First-principles data

Ta₆Mo in C2/m, No. 12, uniaxial strain ∥ [010]: +1% by PBEsol => lattice constant a 10.27 Å, lattice constant b 3.275 Å, lattice constant c 7.289 Å, density 16.18 g/cm³, mean distance to the nearest neighbour 2.774 Å, shortest distance from Mo to its first shell of neighbours 2.752 Å
colquiriite-type LiCaCrF₆, in the ferromagnetic phase by PBEsol => lattice constant a 5.084 Å, lattice constant c 9.764 Å, density 3.236 g/cm³, mean distance to the nearest neighbour 1.960 Å [experiment: LiCaCrF6 (P-31c): a = 5.09, c = 9.72 Å (powder X-ray diffraction)]
Mg₅ZnO₆ in C2/m, No. 12, (001) biaxial strain, ε = +2% by PBE => lattice constant a 13.39 Å, lattice constant b 3.077 Å, lattice constant c 5.981 Å, density 3.920 g/cm³, mean distance to the nearest neighbour 2.141 Å, shortest distance from Zn to its first shell of neighbours 2.168 Å
ScTiN₂ in Pmmn, No. 59 by PBE => lattice constant a 3.080 Å, lattice constant b 4.382 Å, lattice constant c 6.198 Å, density 4.798 g/cm³, mean distance to the nearest neighbour 2.150 Å, shortest distance from Sc to its first shell of neighbours 2.192 Å